DFT results

NbMoSi4C6 (P3m1) / HSE12s / calculated E_gap: 0.00 eV
Ba3InN3 (P63/m) / PET-OMat-S+D3(BJ) (machine-learned potential) / Hill shear modulus: 29.21 GPa / E_Hill: 73.98 GPa / single-crystal elastic constant C11: 95.28 GPa / single-crystal elastic constant C12: 32.97 GPa / single-crystal elastic constant C13: 32.13 GPa / single-crystal elastic constant C33: 90.04 GPa
Ba3In4O9 (R3) / GGA-PBEsol / conduction-band effective mass: 0.27 m_0
LiSrRhF6 (P312) / GGA-PBEsol (remark: doubtful) / harmonic mean of the directional hole effective masses: 7.157 m_0
Mg4ZnO5 (Immm), -1% biaxial strain in the (010) plane / HSE / calculated direct band gap: 5.561 eV
HfMn2Pt9 (P-3m1) / DFT-LDA / density of states within about 0.4 eV of the Fermi energy: 0.722 states/eV per atom / degree of spin polarisation around E_F: 32.78 % / maximum local spin moment: 3.609 μB
Sr2YAgF8 (I4/mmm) / PET-MAD-S 1.6+D3(BJ) (machine-learned potential) / enthalpy of formation: -3.85 eV/atom
Ag (Fm-3m), +1% uniaxial strain along [110] / MEAM (force field) / energy difference ΔE with respect to the unstrained lattice: 0.455 meV atom⁻¹ / uniaxial stress σ (positive in tension): 0.839 GPa
Hf2ThO3I6 (Cm) / DFT-LDA / mean atomic volume: 24.1 Å³ per atom
powellite (CaMoO4) / r2SCAN50 / calculated E_gap: 8.16 eV; vs measured: band gap 4.76 eV (single crystal, optical absorption edge)
ilmenite-type ZnGeO3 / GGA-PBEsol / calculated direct band gap: 2.557 eV
Ca2CoNiIn4 (Amm2) / v2-sregTM / calculated E_gap: 0.00 eV